First-principles data

| crystal | space group | system | theory | remark | result | experiment |
|---|---|---|---|---|---|---|
| WMoS4 | P-3m1 | neutral Mo vacancy, 48-atom cell | PBE+D3(BJ) | - | mean outward relaxation of the nearest neighbours around the defect -0.016 Å; greatest distance moved by any host atom 0.029 Å | - |
| AlAsIn2P2(010) surface | Cm | 8.2 Å thick film | PBE0@PBE | - | computed minimum direct energy gap 2.833 eV | - |
| ordered GaTe0.5S0.5 | - | two-dimensional (2D) nanosheet | r²SCAN | - | effective mass of electrons 0.22 m0 | - |
| wurtzite GaN(10-10) surface | P63mc | 8.4 Å thick film | DFT-LDA | doubtful: it includes the strain energy of another functional's geometry | surface energy γ 1.81 J/m² | - |
| FePtNi2 | Pmmm | - | EAM (force field) | - | isotropic shear modulus μ (Hill approximation) 56.71 GPa; modulus of elasticity (Hill average) 154.6 GPa; Poisson's ratio (Hill) 0.363; isotropic aggregate V_P 4.458 km/s; v_t (polycrystal) 2.068 km/s; elastic-constant Debye temperature T_D 307.0 K | - |
| HfS2 | Pca21 | - | GGA-PBE | - | computed band gap 1.06 eV | HfS2 (CdI2-type layered hexagonal, P-3m1): band gap 2.01 eV (single crystal, 300 K, optical absorption) |
| ordered Ga0.5Al0.5P0.5Sb0.5(11-20) surface | P3m1 | 12.3 Å thick film | HSE | - | computed band gap 1.39 eV | - |
| Al3InN6Sc2 | P31m | O_N defect (next to 3 Al and 1 In), 1 of 18 replaced | GGA-PBEsol | doubtful: the moment doesn't fit the electron count, so bands are partly filled on this k-mesh | total spin moment per cell 0.778 μB; largest local magnetic moment (spin contribution) 0.133 μB | - |
| rock-salt SnSe | Fm-3m | (001) surface, 12.0 Å film | GGA-PBE | - | surface energy γ 0.10 J/m² | - |
| Al2As2GaSb | P3m1 | - | PET-OMat-S+D3(BJ) (machine-learned potential) | - | elastic modulus C44 31.31 GPa; Poisson's ratio (Hill) 0.267; estimated Vickers hardness (empirical correlation) 5.185 GPa; isotropic aggregate V_P 4.956 km/s; v_t (polycrystal) 2.795 km/s; elastic-constant Debye temperature T_D 317.0 K | - |
| OTi3 | P-31c | - | r²SCAN | - | computed energy gap between occupied and unoccupied states 0.000 eV | - |
| ordered Mg0.5Cd0.5S0.5Te0.5 | P3m1 | Cu_Mg defect, at a (0001) biaxial strain of +1% (ordered structure's axes), site fraction 1/9 | HSE03 | doubtful | total spin moment per cell 1 μB | - |
| CNb2Sn MAX phase | - | neutral C_i defect, 32-atom supercell, elemental reference states | r²SCAN | doubtful: it includes the strain energy of another functional's geometry | formation energy 3.22 eV | - |
| HfO8W3 | Pmmm | - | GGA-PBEsol | - | ΔH_f -2.24 eV/atom | - |
| γ-MoC | P-6m2 | - | GGA-PBE | - | density of electronic states g(E) within roughly 0.4 eV on either side of the Fermi level 0.227 states/eV per atom | - |
| BiSb3Te6 | Pm | two-dimensional (2D) nanosheet, 1 monolayer | PBE+D3(BJ) | - | cleavage energy 0.46 J/m² | - |
| ordered Hf0.5Zr0.375Ti0.125S2 | P-3m1 | - | rev-vdW-DF2 | doubtful: it includes the strain energy of another functional's geometry | ΔH_f -1.76 eV/atom | - |
| wurtzite Si0.5Ge0.5 | P63mc | - | GGA-PBE | - | isotropic shear modulus μ (Hill approximation) 55.81 GPa; modulus of elasticity (Hill average) 133.8 GPa; elastic modulus C11 157.6 GPa; elastic modulus C12 39.08 GPa; elastic modulus C13 23.64 GPa; elastic modulus C33 179.1 GPa | - |
| ordered CdSe0.5Te0.5(11-20) surface | P3m1 | 4.4 Å thick film | GGA-PBEsol | - | valence band maximum below the vacuum level 5.66 eV | - |
| ordered Sn0.5Ge0.5O2 | Pmmm | - | SevenNet-0+D3(BJ) (machine-learned potential) | - | isotropic shear modulus μ (Hill approximation) 94.70 GPa; modulus of elasticity (Hill average) 245.4 GPa; Poisson's ratio (Hill) 0.296; isotropic aggregate V_P 7.152 km/s; v_t (polycrystal) 3.851 km/s; elastic-constant Debye temperature T_D 574.4 K | - |
| ordered InSe0.5S0.5 | P-3m1 | - | PBE+D3(BJ)-ATM | - | hole conductivity effective mass (directional harmonic mean) 0.188 m0 | - |
| orthorhombic GeNi(100) surface | - | 10.8 Å thick film | revPBE | doubtful: it includes the strain energy of another functional's geometry | surface energy γ 1.52 J/m² | - |
| rutile O2V | P42/mnm | - | DFT-LDA | - | density of electronic states g(E) within roughly 0.4 eV on either side of the Fermi level 0.721 states/eV per atom | - |
| BTi(010) surface | Pnma | 7.6 Å thick film | r²SCAN | - | E_vac − E_F 3.92 eV | - |
| AlAs | - | thin (001)-oriented layer, t ≈ 8 Å, outermost Al atoms replaced with Ga | GGA-PBE | - | E_vac − E_F 4.76 eV | - |
| GeN4Si2 | R3m | S_N defect (site 4 of 4), 1 of 16 replaced | MACE-MPA-0 (machine-learned potential) | - | energy of substitution 3.69 eV | - |
| ordered Na0.5Li0.5TaO3 | R3 | - | GGA-PBEsol | - | static relative permittivity 48.5 | - |
| NaCl-type CSc(001) surface | - | 9.3 Å thick film | GGA-PBEsol | - | E_vac − E_F 4.12 eV | - |
| ZnCdTe2 | Pmc21 | - | PBE0@PBE | - | computed band gap 2.48 eV | - |
| In3AlN4 | Cm | - | GGA-PBE | - | average volume per atom 14.5 Å³/atom | - |
| S2Se2VW | P-6m2 | Sb_S defect, 1 of 8 replaced | PBE+D3(BJ) | - | density of electronic states g(E) within roughly 0.4 eV on either side of the Fermi level 0.425 states/eV per atom; DOS spin polarization near E_F -12.74 %; total spin moment per cell 3.14 μB; largest local magnetic moment (spin contribution) 0.763 μB | - |
| AsFeNa | - | thin (100)-oriented layer, thickness t ≈ 14 Å (ordered-cell indices), Pb substitution at the outermost As sites | GGA-PBE | doubtful: the cells may be in different spin or electronic states, so their differences needn't come from the stated change | magnetic moment 0.33 Bohr magnetons per atom | - |